DFT results

Calculations on orthorhombic Mn3B4 (Immm, #71) with PBE0 yield a magnetization M of 0.01 μB/atom.
With HSE06+D3, we obtain for monoclinic Li3NiCoMnO6 (C2, #5) (remark: the highest polar mode's) a TO phonon wavenumber at the Brillouin zone centre of 649 cm⁻¹.
With PBEsol, we obtain for chalcopyrite CuInS2 (I-42d) a formation energy of -0.51 eV atom⁻¹. Experiment gives it a formation enthalpy of -221.7 kJ/mol.
Calculations on LiMgVO4 (Cmcm) with HSE06+D3 yield a formation energy of -2.62 eV atom⁻¹.
With r2SCAN-L, we obtain for rock salt AgBr (Fm-3m, #225) a cell volume per atom of 24.6 A^3/atom. Experimentally, AgBr (Fm-3m) has a volume of 24.04 Å³/atom (diffraction).
Calculations on cubic Hf3N4 (I-43d, #220) with r2SCANh yield a C33 of 413 GPa, a C44 of 108 GPa and a C66 of 108 GPa.
Calculations on L12 Zr3Al with BLYP yield a bulk elastic modulus of 92 GPa.
Calculations on rock salt YbSe with r2SCAN yield a unit-cell edge length a of 5.809 Å. In experiments on it, a = 5.93 Å.